Simulation summary

Task: estimate the r2SCAN result for Zr2VC (P63/mmc).
Answer: V/N 16.7 A^3/atom

Q: What does SevenNet-l3i5 (machine-learned potential) give for Al₁₈Ni₃TiTa₂ (C2, #5) (remark: doubtful: it relaxed to a cell whose proportions differ from the given one's by over 8%)?
A: The V/N is 15.3 A^3/atom.

Q: What does PET-OMat-S+D3(BJ) (machine-learned potential) give for Sc₂STe₂ (Cm, #8)?
A: The V/N is 25.4 A^3/atom.

Q: What does PBEsol give for CrCu8 (I4/mmm)?
A: The V/N is 11.7 A^3/atom.

Task: estimate the PET-OMat-S (machine-learned potential) result for Hg₃Cd₂Se₂S₃ (Cm, #8).
Answer: V/N 28.1 A^3/atom

Task: estimate the PET-OMAD-S (machine-learned potential) result for InAlPSb (P3m1).
Answer: V/N 27.0 A^3/atom

Task: estimate the PBEsol result for IrAg2NiAl4 (Fmm2).
Answer: V/N 14.1 A^3/atom

Q: What does r2SCAN give for Y5AgS4 (C2/m)?
A: The V/N is 22.1 A^3/atom.

Task: estimate the PBEsol result for NiPt₃Fe₂ (P4/mmm, #123).
Answer: V/N 13.2 A^3/atom

Task: estimate the PBEsol result for CdHgOSe (Pca21).
Answer: V/N 21.1 A^3/atom

Task: estimate the PET-OMat-S+D3(BJ) (machine-learned potential) result for NaAgInGaTe4 (I-4).
Answer: V/N 33.5 A^3/atom

Task: estimate the PBEsol result for TiSmGe (I4/mmm, #139).
Answer: V/N 21.4 A^3/atom
Experimentally, it has a volume of 21.49 Å³/atom (diffraction).

Q: What does MACE-MPA-0 (machine-learned potential) give for β-potassium tetrahydroborate?
A: The V/N is 12.3 A^3/atom.
Experimentally, KBH4 (P42/nmc) has a volume of 12.01 Å³/atom (diffraction).

Q: What does PET-OMat-S (machine-learned potential) give for CoTa₂Si₂ (Immm, #71)?
A: The V/N is 14.1 A^3/atom.

Q: What does PET-OMat-S+D3(BJ) (machine-learned potential) give for CdMgSe₂ (Cm, #8)?
A: The V/N is 27.2 A^3/atom.

Q: What does LAK give for SnHf₂Ca₃N₆ (C2/m, #12)?
A: The V/N is 13.3 A^3/atom.

Task: estimate the PBEsol result for Co2C (Pnnm).
Answer: V/N 8.8 A^3/atom
In the lab, it shows a volume of 9.38 Å³/atom (diffraction).

Task: estimate the HSE06 result for In₈Se₃S (Cm, #8).
Answer: V/N 26.5 A^3/atom

Task: estimate the r2SCAN result for Cu₇Pt₂Co₃ (P2/m, #10).
Answer: V/N 12.1 A^3/atom

Task: estimate the PBEsol result for InVTiC (P6₃mc, #186).
Answer: V/N 13.8 A^3/atom

Task: estimate the LDA result for MgGe₂O₃ (C2/m, #12).
Answer: V/N 14.0 A^3/atom

Task: estimate the PBEsol result for TcCs₂F₆ (P3̄m1, #164).
Answer: V/N 18.5 A^3/atom
When it is measured, the volume is 18.66 Å³/atom (200 K, diffraction).

Task: estimate the WC result for GaInS₃ (Cc, #9).
Answer: V/N 23.5 A^3/atom

Q: What does PBEsol give for Ni₃Pt₂Co (P3̄m1, #164)?
A: The V/N is 12.3 A^3/atom.

Q: What does PBEsol give for Y4N2STe2 (C2/m)?
A: The V/N is 23.4 A^3/atom.

Q: What does r2SCAN give for zirconium(IV) selenide (Fd3̄m, #227)?
A: The V/N is 26.7 A^3/atom.

Task: estimate the r2SCAN result for FrNa2Cu3P2 (R-3m).
Answer: V/N 23.6 A^3/atom

Task: estimate the PBEsol result for Na₄K₂RbCsSe₄ (I4mm, #107).
Answer: V/N 30.1 A^3/atom

Task: estimate the r2SCAN result for AlW₂Ge₃ (Amm2, #38).
Answer: V/N 15.0 A^3/atom

Q: What does SevenNet-0 (machine-learned potential) give for BiAgCuO₄ (P1̄, #2)?
A: The V/N is 12.8 A^3/atom.

Task: estimate the MACE-MPA-0 (machine-learned potential) result for BiAlS₂ (P1̄, #2).
Answer: V/N 22.4 A^3/atom

Q: What does r2SCAN give for ZnCaSrP₂ (Cmc2₁, #36)?
A: The V/N is 23.4 A^3/atom.